Simulation summary

Calculations on hexagonal Sc3In (P6_3/mmc, #194) with B3LYP yield a volume of 23.5 Å³ per atom. As measured, Sc3In (P63/mmc) has a volume of 23.13 Å³/atom (diffraction).